First-principles data

SrCd2O3 (space group P-3m1, No. 164) by PBEsol on HSE06 bands with spin–orbit coupling -> one-third of the trace of the electron mobility tensor at 300 K 243.6 cm²/Vs, mobility of electrons within the basal plane at T = 300 K 251.6 cm²/Vs, electron mobility μ_e in the c direction at 300 K 227.6 cm²/Vs
CoB (space group P63/mmc, No. 194), fixed IrB cell by DFT-r2SCAN -> calculated bandgap energy 0.00 eV [observed: unstrained CoB (Pnma): band gap = 0 eV (a metal, no gap)]
TiSiO4 (space group I-4), +1.5% biaxial strain in the (001) plane by DFT (LDA) -> atomic volume 20.4 Å^3/atom
InGa3NAs3 (space group Pm, No. 6), ε_biax = +3% in the (010) plane by TM -> average DOS within approximately ±0.2 eV of the Fermi level 0.075 states/eV per atom
Ca2SnGeSe4 (space group P2/m) by DFT-HSE06 -> effective mass of electrons 0.23 m0
Hf2N2S (space group I4/mmm, No. 139) by LC-ωPBE -> atomic volume 19.5 Å^3/atom
BaCu3O4 (space group Cmmm, No. 65), under uniaxial strain of +4.5% in the [001] direction by PBEsol+SOC -> net magnetization 0.05 Bohr magnetons per atom
Mg2Si (space group P-62m, No. 189) by vdW-DF2 -> average DOS within approximately ±0.2 eV of the Fermi level 0.240 states/eV per atom
NaErO2 (space group I41/amd, No. 141) by SevenNet-l3i5 (machine-learned potential) -> bulk elastic modulus 103 GPa
BiSeBr (space group P63mc, No. 186), (0001)-plane biaxial strain: +2.25%, cell clamped out of plane by HSE06+D3 -> calculated direct gap E_g,dir 2.038 eV, strain energy E_s 7.014 meV/atom, mean in-plane stress σ_∥ (positive = tensile) 1.507 GPa [observed: BiSeBr (Pnma): smallest direct gap = 1.54 eV (film, room-temperature photoluminescence peak)]
InGaTe3 (space group Cmc21), +1.5% uniaxial strain along [100] by r2SCAN+D3(BJ) -> softest optical mode frequency at q = 0 (negative if unstable) 24.57 cm-1
PdPtNi2Ge2 (space group P4mm) by DFT-HSE06 -> calculated bandgap energy 0.00 eV
H2AsPZrO6 (space group P3m1, No. 156) by MACE-MPA-0+D3(BJ) (machine-learned potential) (remark: doubtful: the cell and its end members may not have kept one structure) -> mixing energy relative to H2P2ZrO6 and H2As2ZrO6 in the P-3m1 structure 3.430 meV/atom
Mo2O2I7Br (space group P1, No. 1) by r2SCAN+rVV10 (remark: doubtful: this method may have relaxed the cell to another structure than the given one) -> softest optical mode frequency at q = 0 (negative if unstable) 47.69 cm-1
ZrMnPt (space group P4/nmm, No. 129) by DFT-r2SCAN (remark: not the ground state) -> E_form -0.60 eV atom⁻¹
CoPtSe4 (space group P2/m, No. 10), under uniaxial strain of +3% in the [010] direction by sX-LDA -> calculated bandgap energy 0.00 eV
NaInS2 (space group R3m, No. 160) by DFT-r2SCAN -> theoretical density 3.934 g/cm^3, ⟨d_NN⟩ 2.709 Å, lattice constant a 3.796 Å, unit-cell edge length c 20.49 Å, average distance from the In site to its 6 nearest neighbors 2.643 Å
Sr4MgS5 (space group I4/mmm, No. 139) by rSCAN -> effective mass of electrons 0.45 m0
PbSi4C3Ge2 (space group Cm, No. 8) by PET-OMAD-S (machine-learned potential) -> E_form 0.34 eV atom⁻¹
Cu2Ga2SeS3 (space group C2) by DFT-HSE06 (remark: doubtful: it includes the strain energy of another functional's geometry) -> mixing energy relative to CuGaSe2 and CuGaS2 in the I-42d structure 5.438 meV/atom
SrVF6 (space group R-3m, No. 166), (11-20)-plane biaxial strain: +2%, cell clamped out of plane by LDA+U -> net magnetization 0.12 Bohr magnetons per atom
MoB3 (space group C2/m) by DFT-HSE06 -> calculated bandgap energy 0.00 eV
cinnabar CdTe (space group P3121), +2.4% biaxial strain in the (10-10) plane, other dimensions held by Stillinger-Weber (force field) -> strain energy E_s 6.880 meV/atom, mean in-plane stress σ_∥ (positive = tensile) 1.413 GPa
ZnMnO3 (space group R-3) by DFT-r2SCAN -> softest optical mode frequency at q = 0 (negative if unstable) 140.2 cm-1
HfGeN2O (space group I4mm, No. 107) by DFT (LDA) -> E_form -1.39 eV atom⁻¹
InAlB2N4 (space group Pm, No. 6) by GW (G₀W₀@r2SCAN) -> calculated bandgap energy 3.56 eV
IrCuAl4 (space group R-3m, No. 166) by DFT-PBEsol -> average DOS within approximately ±0.2 eV of the Fermi level 0.334 states/eV per atom, G_Hill 47.35 GPa, Young's modulus (Voigt–Reuss–Hill average) 125.3 GPa, elastic stiffness coefficient c11 176.5 GPa, elastic stiffness coefficient c12 82.45 GPa, elastic stiffness coefficient c13 88.19 GPa
RbGe (space group P-62m, No. 189) by evGW0@PBEsol -> calculated direct gap E_g,dir 2.344 eV
ordered NaBr0.5Cl0.5 (space group Cmmm, No. 65) by BEEF-vdW -> atomic volume 34.3 Å^3/atom
Sc4AlIn3O12 (space group P-1, No. 2) by SevenNet-0+D3(BJ) (machine-learned potential) -> G_Hill 67.99 GPa, Young's modulus (Voigt–Reuss–Hill average) 178.5 GPa, highest Γ-point phonon frequency of the simulation cell 664.0 cm-1, Poisson's ratio ν_H in the Hill approximation 0.313, polycrystalline longitudinal sound velocity 6.790 km s⁻¹, isotropic aggregate V_S 3.544 km s⁻¹
Bi2ScO4F (space group C2/m, No. 12), fixed Bi2TlO4F cell by DFT-HSE06 -> calculated direct gap E_g,dir 3.795 eV
ZrOsGa (space group P-62m, No. 189) by DFT-PBEsol -> atomic volume 16.2 Å^3/atom